the RPA on formation and cohesion (on r²SCAN's orbitals) predicts that hexagonal TcRu3 [P6_3/mmc] has a cohesive energy in the random-phase approximation of 6.75 eV per atom and a ΔEf^RPA of -0.081 eV per atom.

r2SCAN gives monoclinic Na4B2O5 [C2/c] an average volume per atom of 11 Å^3/atom. In the lab, it shows a volume of 11.42 Å³/atom (diffraction).

r²SCAN+rVV10 gives monoclinic Hg3TeSe2 [Cc] a compression modulus of 49 GPa.

r2SCAN gives tetragonal Rb3Au2Br [P4/mmm] an average volume per atom of 35 Å^3/atom.

r²SCAN+U+rVV10 predicts that monoclinic Ca3Mo2O7 [Cc] has a compression modulus of 159 GPa.

r2SCAN gives monoclinic Ta5Mo11 [Pm] a formation energy of -0.1 eV per atom.

r2SCAN gives rhombohedral Sc5Ti3N8 [R-3m] a net magnetic moment μ of 0.0 μB/atom.

the RPA on the bulk modulus (on r²SCAN's orbitals) predicts that tetragonal CuZn2GaTe4 [I-42m] has a B_RPA of 54.1 GPa.

r2SCAN predicts that Sr3ZnTa2O9 [P-3m1] has an average volume per atom of 13 Å^3/atom.

r2SCAN gives tetragonal LaAu2Si2 [I4/mmm] an average volume per atom of 20 Å^3/atom. In experiments on it, the volume is 19.15 Å³/atom (diffraction).

r2SCAN gives the tetragonal Ti4Os3Be(103) surface [P4/mmm] a workfunction of 4.2 eV.

r2SCAN gives the (100) surface of YNiSn3 [Pbcm] (no spin) a specific surface energy of 1.0 J/m2.

r2SCAN predicts that orthorhombic BaSn [Cmcm] has a formation energy of -0.8 eV per atom.

r²SCAN+rVV10 gives C2S7Cl6 [P-1] a net magnetic moment μ of 0.0 μB/atom.

HSE06 gives monoclinic Ba5SiO4Cl6 [C2/c] a calculated E_gap of 6.2 eV.

r²SCAN+U gives scheelite SrWO4 an average volume per atom of 15 Å^3/atom.

G₀W₀@r²SCAN predicts that monoclinic RbTl2GeS3 [C2/m] has a lowest direct Eg^QP (G0W0 from r2SCAN) of 2.92 eV and a direct QP gap minus fundamental QP gap (G_0W_0 from r2SCAN) of 0.19 eV.

the RPA on the volume (on r²SCAN's orbitals) gives Th3Si4 [Immm] a V0 (RPA) of 22.39 Å^3/atom.

r2SCAN predicts that the tetragonal SrRuO4(213) surface [I4_1/a] has a specific surface energy of 0.6 J/m2.

r²SCAN+U predicts that triclinic PbCuF6 [P-1] has a compression modulus of 28 GPa.

HSE06 gives hübnerite (MnWO4) a net magnetic moment μ of 0.0 μB/atom.

r2SCAN gives hexagonal Sc2ReOs3 [P6_3/mmc] a net magnetic moment μ of 0.0 μB/atom.

r²SCAN+rVV10 gives the (001) surface of Ba2CdAs2 [Cmc21] (remark: may be polar) a specific surface energy of 0.7 J/m2.

G₀W₀@r²SCAN gives mullite-type Al5O6(BO3) (start: r²SCAN) a lowest direct Eg^QP (G0W0 from r2SCAN) of 8.36 eV and a direct QP gap minus fundamental QP gap (G_0W_0 from r2SCAN) of 0.01 eV.

r²SCAN+rVV10 gives monoclinic MgI2·2H2O [C2/m] a formation energy of -1.2 eV per atom.

r2SCAN gives tetragonal Be2GeSiN4 [I-4] a net magnetic moment μ of 0.0 μB/atom.

r²SCAN+rVV10 gives tetragonal Pb5ZrTi4O15 [P4] a net magnetic moment μ of 0.0 μB/atom.

r²SCAN+U predicts that CaMnF5 [C2/c] has a calculated E_gap of 2.0 eV.

the RPA on formation and cohesion (on r²SCAN's orbitals) predicts that tetragonal In2Se2S [I4_1md] has a cohesive energy in the random-phase approximation of 3.08 eV per atom.

HSE06 predicts that Cu2Al2Se3S [C2] has a calculated smallest direct band-gap energy Eg,dir of 2.51 eV.

AFQMC on cohesion (against r²SCAN+rVV10) predicts that tetragonal SrS2 [I4/mcm] has an AFQMC correction to the cohesive energy of -0.11 eV per atom.

r2SCAN gives monoclinic MnCo3B4 [Pm] a largest atomic magnetic moment of 2.19 μ_B, a magnetic polarization J of 0.42 T, an abs(P(EF)) of 64 % and a FM stabilisation energy against the most favourable competing order of 12 meV per magnetic atom. As measured, Co0.75Mn0.25B (alloy, Pnma) has a saturation moment per atom of 0.2646 μB (VSM).